How well do first-principles methods describe CaIn2O4 (Pnma)?

Band gap: calculated: HSE06 3.53 eV; r2SCAN 2.65 eV; DD-r²SCANH with spin-orbit coupling 4.57 eV; r²SCANh 3.50 eV; HSEsol 3.65 eV | lab: 3.2 eV (powder, approximate, RuO2-loaded photocatalyst); 3.88 eV (orthorhombic, powder, diffuse reflectance)